## YInGa3Al3N8 (Pm)
DFT (PBEsol) results
mean bond length at the In site for 4-fold coordination: 2.112 Å
mean bond length at the Y site for 4-fold coordination: 2.178 Å

## Ni$_2$Pd (P$\bar{3}$m1, no. 164), (11$\bar{2}$0) facet, 6.5 Å film
DFT (PBEsol) results
magnetic moment: 0.60 μB/atom

## wurtzite AlAs (P63mc), (10-10) surface, 3.4 Å film
PBE+D3(BJ) results
remark: doubtful: it includes the strain energy of another functional's geometry
surface energy: 0.78 J m⁻²

## Sn3S4Se2 (C2/m), sheet, 1 layer
rVV10 results
EA: 5.33 eV

## W$_3$MoS$_8$, isolated sheet
DFT (PBE) results
EA: 3.91 eV

## α-Si$_3$N$_4$, S$_{N}$ (site 4 of 4), 1 in 16
PBE+D3(BJ) results
remark: doubtful: the moment doesn't fit the electron count, so bands are partly filled on this k-mesh
total spin moment m$_s$ of the cell: 0.889 μ_B
largest local magnetic moment (spin contribution): 0.195 μ_B

## Al$_3$N$_2$As, (100) slab, about 10 Å thick (on the ordered crystal's own axes)
DFT (PBE) results
calculated electronic band gap: 1.35 eV

## Si$_2$GeSn (R3m, no. 160), (11$\bar{2}$0) facet, 8.2 Å film, hydrogen-capped
HSE06 hybrid DFT results
calculated electronic band gap: 1.76 eV

## Si$_3$C$_2$Ge (Imm2, no. 44), (100) facet, 6.5 Å film
DFT (PBE) results
surface energy: 1.37 J m⁻²

## RbC2N3 (Pbcm)
DFT (PBEsol) results
remark: doubtful
c-axis lattice parameter: 7.601 Å
observed: a = 8.561, b = 6.617, c = 7.651 Å (diffraction, on the paper's own axes)

## L10 FeNi (P4/mmm, no. 123), (110) facet, 10.5 Å film
r2SCAN meta-GGA results
DOS near E$_F$ (about ±0.2 eV): 0.740 states/eV per atom
electron spin polarization in an energy window around E$_F$: -66.75 %
largest local magnetic moment (spin contribution): 3.133 μ_B

## GaIn$_3$PSbAs$_2$ (Pm, no. 6)
PET-OMAD-S (machine-learned potential) results
longitudinal sound velocity v$_l$ (polycrystalline): 4.023 km s⁻¹
speed of sound (shear waves, polycrystal): 2.158 km s⁻¹
elastic Debye temperature θ$_D$: 237.7 K

## Ga4S2SeTe (#156), Br atom occupying a Te lattice site, 1 in 4
r2SCAN+D4 results
calculated largest energy gap near the Fermi level: 0.909 eV
calculated HOMO-LUMO gap: 0.000 eV

## Si$_3$C (R3m, no. 160)
r2SCAN meta-GGA results
lattice parameter a: 3.400 Å
c-axis lattice parameter: 17.59 Å

## loellingite FeAs$_2$
SevenNet-l3i5 (machine-learned potential) results
average volume per atom: 15.4 A^3/atom
observed: volume = 15.24 Å³/atom (diffraction)

## HfSnO4, (010) film, about 10 Å thick ({110} on the underlying tetragonal axes), with Se for the outermost O
DFT (PBEsol) results
workfunction: 4.41 eV

## ReO3 (P6322), Nb substituting for Re, under +1.5% of biaxial strain in the (0001) plane, 8.33% Nb
r2SCAN meta-GGA results
DOS near E$_F$ (about ±0.4 eV): 0.246 states/eV per atom

## CaF$_2$ (I4/mmm, no. 139), H$_{i}^{0}$, under +1.5% of biaxial strain in the (001) plane, 24-atom cell
DFT (PBEsol) results
total spin moment m$_s$ of the cell: 1 μ_B
largest local magnetic moment (spin contribution): 0.354 μ_B

## cubic BSb, Zn substituting for B, 1 in 27
DFT (PBEsol) results
calculated largest energy gap near the Fermi level: 0.478 eV
calculated HOMO-LUMO gap: 0.000 eV

## Al$_2$Ga$_3$P$_5$ (Cm, no. 8), Ga$_{i}^{0}$, 30-atom cell, from the pure elements
PBEsol+D3(BJ) results
remark: doubtful: it includes the strain energy of another functional's geometry
defect formation enthalpy ΔH$_f$: 2.93 eV

## alpha-AgF2 (Pbca), sheet, 1 layer
vdW-DF results
workfunction: 7.72 eV

## wurtzite SiC, Li$_{i}^{0}$, under -0.75% of biaxial strain in the (0001) plane, 48-atom cell
r2SCAN meta-GGA results
maximum host-atom displacement Δr$_{max}$: 0.103 Å

## Ge$_7$C (P3m1, no. 156), V$_{Ge}^{0}$ (site 7 of 7), 32-atom cell, C-rich
PET-OMat-S (machine-learned potential) results
defect formation enthalpy ΔH$_f$: 2.17 eV

## C (Fd$\bar{3}$m, no. 227), (110) facet, 16.4 Å film, hydrogen-capped
rSCAN results
EA: 0.70 eV

## Sc3AlN4 (C2/m), (010) surface, 7.8 Å film
HSEsol results
EA: 2.34 eV

## Ca4SbAsSe (P3m1)
SevenNet-0 (machine-learned potential) results
ΔH$_f$: -1.23 eV/atom

## spinel Ga$_2$CdO$_4$ (Fd$\bar{3}$m, no. 227), In$_{Ga}$, 1 in 8
DFT (PBE) results
ΔE$_{sub}$: 0.75 eV

## Ge3Si3N8 (R3)
PBE+D3 results
calculated largest energy gap near the Fermi level: 2.883 eV
calculated HOMO-LUMO gap: 2.883 eV

## TiSnS4 (C2/m)
PBE+D3(BJ) results
DOS near E$_F$ (about ±0.2 eV): 0.165 states/eV per atom

## hexagonal close-packed Lu, (0001) facet, 16.1 Å film
DFT-LDA results
remark: doubtful: it includes the strain energy of another functional's geometry
surface energy: 1.34 J m⁻²

## In$_4$PAs$_3$ (Amm2, no. 38), As$_{In}^{0}$ (next to 2 As and 2 P), 32-atom cell, from the pure elements
DFT (PBEsol) results
defect formation enthalpy ΔH$_f$: 1.73 eV

## WSeTe (Pnma, no. 62), isolated sheet, 2 layers
HSE06@PBE results
EA: 3.41 eV